Pb2TiMoO7 [Ima2] by a Pourbaix diagram (r2SCAN, with tabulated energies of ions and oxides) → largest share of its atoms other than O and H that dissolve or leave as gas from pH 5 to 9 and from 0.6 to 1 V 25 %, volume of the solids with oxygen that it turns into where it is least stable from pH 5 to 9 and from 0.6 to 1 V, over its own 0.8, largest driving force to decompose in water from pH 5 to 9 and from 0.6 to 1 V 0.15 eV per atom